Computed values

compound & symmetry & system & functional & remark & result & experiment \\
\hline
Pb2Ni3 & R-3m, rhombohedral & - & DFT-PBEsol & - & volume 16.3 Å³ per atom & - \\
Ga2CuLiS4 & Fmm2, orthorhombic & - & DFT-PBEsol & - & volume 18.8 Å³ per atom & - \\
AgNb2LiO6 & R32, rhombohedral & - & DFT-PBEsol & - & formation energy -2.27 eV per atom & - \\
Ge2Y2Te5 & P-3m1, trigonal & (0001) in-plane biaxial strain of -1.5% & GLLB-SC & - & calculated band gap 1.53 eV & - \\
GaAlO3 & Cm & at 5 GPa & DFT-PBE & - & volume 10.0 Å³ per atom & - \\
Zn4Mg3O7 & Imm2, orthorhombic & applied [010]–[100] shear of +1.5% & rigid-ion Morse (force field) & - & energy relative to the unstrained cell 0.111 meV/atom; shear stress 0.200 GPa & - \\
Na3InSe2 & Pmmm, orthorhombic & pressurized to 0.5 GPa & PET-OMAD-S (machine-learned potential) & - & volume 30.6 Å³ per atom & - \\
Se & R-3, rhombohedral & - & rev-vdW-DF2 & - & shear modulus (Hill average) 11.76 GPa; Young's modulus (Hill average) 28.17 GPa; energy relative to the P3221 structure 41.62 meV/atom; Poisson's ratio (Hill average) 0.198 & Se (amorphous): Young's modulus = 10 GPa, Poisson's ratio = 0.33; Se (hexagonal, P3121): shear modulus = 9.2 GPa (300 K, Voigt-Reuss-Hill average of measured single-crystal constants) \\
HfO2 & P4_2/nmc, tetragonal & (110) in-plane biaxial strain of -3% & DFT-PBE & - & lattice constant a 3.557 Å; lattice constant c 5.072 Å; density 10.90 g/cm³; mean distance to the nearest neighbour 2.063 Å; shortest distance from Hf to its first shell of neighbours 2.063 Å; longest distance from Hf to its first shell of neighbours 2.063 Å & unstrained HfO2 (phase not stated): density = 10.2 g/cm³ \\
MoTi4N3 & P6_3/mmc, hexagonal & - & GFN1-xTB (tight binding) & - & bulk modulus 189 GPa & - \\
Al5As4Sb & I-4m2, tetragonal & (001) in-plane biaxial strain of +1% & HSEsol & - & calculated band gap 1.76 eV & - \\
InSc2YN4 & R3m, rhombohedral & (0001) in-plane biaxial strain of -0.75% & DFT-PBE & - & electron effective mass 0.41 electron masses & - \\
NaBS2 & Pmc2_1, orthorhombic & with the lattice vectors of AgBS2 & rev-vdW-DF2 & doubtful: the gap is so narrow that the bands may be crossed or inverted & calculated band gap 0.07 eV & - \\
Ni3LaB2 & P6/mmm, hexagonal & - & DFT (r2SCAN) & - & formation energy -0.32 eV per atom & - \\
Co3PtGeSi3 & R3 & +2.4% biaxial strain in the (0001) plane & PET-MAD-S 1.6 (machine-learned potential) & - & energy relative to the unstrained cell 9.477 meV/atom; mean in-plane stress, positive in tension 4.989 GPa & - \\
2H-WSSe & - & - & r2SCAN+D3(BJ)-ATM & - & calculated band gap 1.10 eV & WSSe (P3m1): optical gap = 1.9 eV (film, 1 layer, 0 K, photoluminescence) \\
WSe3 & P4/ncc, tetragonal & - & RPBE & - & hole mass (harmonic mean over directions) 1.617 m_e & - \\
NiPdTe4 & P2/m, monoclinic & (001) in-plane biaxial strain of -3% & PBE+D3(BJ) & - & lattice constant a 4.921 Å; lattice constant b 3.812 Å; lattice constant c 7.058 Å; density 8.477 g/cm³; mean distance to the nearest neighbour 2.592 Å; shortest distance from Pd to its first shell of neighbours 2.688 Å & - \\
Mg3CdSe2Te2 & Pm, monoclinic & - & DFT-PBEsol & - & hole mass (harmonic mean over directions) 0.387 m_e & - \\
Ca2AgSn & Amm2 & +1.2% biaxial strain in the (100) plane & DFT-PBEsol & doubtful: the k-mesh, or the interpolation on it, may be too coarse & density of states within about 0.2 eV of the Fermi level 0.559 states/eV per atom; mean Fermi velocity 4.193 10⁵ m/s & - \\
Ta2S5 & P2/m, monoclinic & pressurized to 3 GPa & hybrid DFT (HSE06) & - & calculated band gap 0.00 eV & - \\
AlOCl & Pmmn & - & rev-vdW-DF2 & - & electron effective mass 0.39 electron masses & - \\
Al2In3BN6 & P31m, trigonal & [0001] axis strained uniaxially by +1% & PET-MAD-S 1.6 (machine-learned potential) & - & energy relative to the unstrained cell 1.286 meV/atom; uniaxial stress, positive in tension 3.429 GPa & - \\
In2S3 & I4_1/amd, tetragonal & (001) in-plane biaxial strain of -0.5% & DFT (LDA) & - & hole mass (harmonic mean over directions) 1.179 m_e; energy relative to the unstrained cell 0.249 meV/atom; mean in-plane stress, positive in tension -0.314 GPa & - \\